Simulation summary

1. GeZr2S3Se3 (space group P3m1), -1.5% biaxial strain in the (10-10) plane: r²SCAN+rVV10 cell length c 17.70 angstrom, ρ 4.806 g cm⁻³, mean NN distance 2.554 angstrom, minimum first-shell distance around Se 2.552 angstrom, distance from Se to its farthest first-shell neighbor 2.685 angstrom, out-of-plane strain ε⊥ for the (10-10) orientation 0.545 %
2. BiGaO3 (bismuth gallium oxide) (space group Cm), at 12 GPa: r²SCAN cell length c 4.428 angstrom, ρ 9.296 g cm⁻³, minimum first-shell distance around O 1.805 angstrom, volumetric strain -10.41 %
3. MgTe (space group R-3m), -2% uniaxial strain along [11-20]: r²SCAN+D3(BJ) cell length c 21.36 angstrom, ρ 3.873 g cm⁻³, mean NN distance 2.770 angstrom, minimum first-shell distance around Mg 2.770 angstrom, distance from Mg to its farthest first-shell neighbor 2.884 angstrom, mean lateral strain ε_lat 0.665 % [lab value: unstrained MgTe (wurtzite, P63mc): density = 3.86 g/cm³ (calculated density)]
4. rhombohedral barium titanium oxide, +0.5% uniaxial strain along [11-20]: r²SCAN cell length c 6.978 angstrom, ρ 5.950 g cm⁻³, mean NN distance 2.065 angstrom, minimum first-shell distance around Ti 1.879 angstrom, distance from Ti to its farthest first-shell neighbor 2.164 angstrom, mean lateral strain ε_lat -0.148 % [lab value: unstrained BaTiO3 (R3m): a = 5.654, c = 6.953 Å (diffraction); unstrained BaTiO3 (tetragonal, P4mm): density = 5.9988 g/cm³ (single crystal, 298 K)]
5. intermetallic TiAu4 (space group I4/m), -0.75% uniaxial strain along [100]: r²SCAN cell length c 3.991 angstrom, ρ 16.39 g cm⁻³, mean NN distance 2.809 angstrom, minimum first-shell distance around Au 2.794 angstrom, distance from Au to its farthest first-shell neighbor 3.036 angstrom, mean lateral strain ε_lat 0.303 % [lab value: unstrained TiAu4 (D1a, I4/m): a = 6.46, c = 3.975 Å]
6. MgHgS2 (space group C2/m): PBEsol (remark: doubtful) cell length c 6.600 angstrom
7. MgAg2SnTe4 (space group I-4), +2.4% uniaxial strain along [100]: HSE06 cell length c 12.64 angstrom, ρ 5.316 g cm⁻³, mean NN distance 2.791 angstrom, minimum first-shell distance around Mg 2.800 angstrom, distance from Mg to its farthest first-shell neighbor 2.801 angstrom, mean lateral strain ε_lat -0.931 %
8. hexagonal molybdenum ditelluride, -1% uniaxial strain along [11-20]: r²SCAN+rVV10 cell length c 14.23 angstrom, ρ 7.582 g cm⁻³, mean NN distance 2.719 angstrom, minimum first-shell distance around Mo 2.719 angstrom, distance from Mo to its farthest first-shell neighbor 2.727 angstrom, mean lateral strain ε_lat 0.212 % [lab value: unstrained MoTe2 (hexagonal, P63/mmc): a = 3.52, c = 13.97 Å, density = 7.7 g/cm³ (298 K)]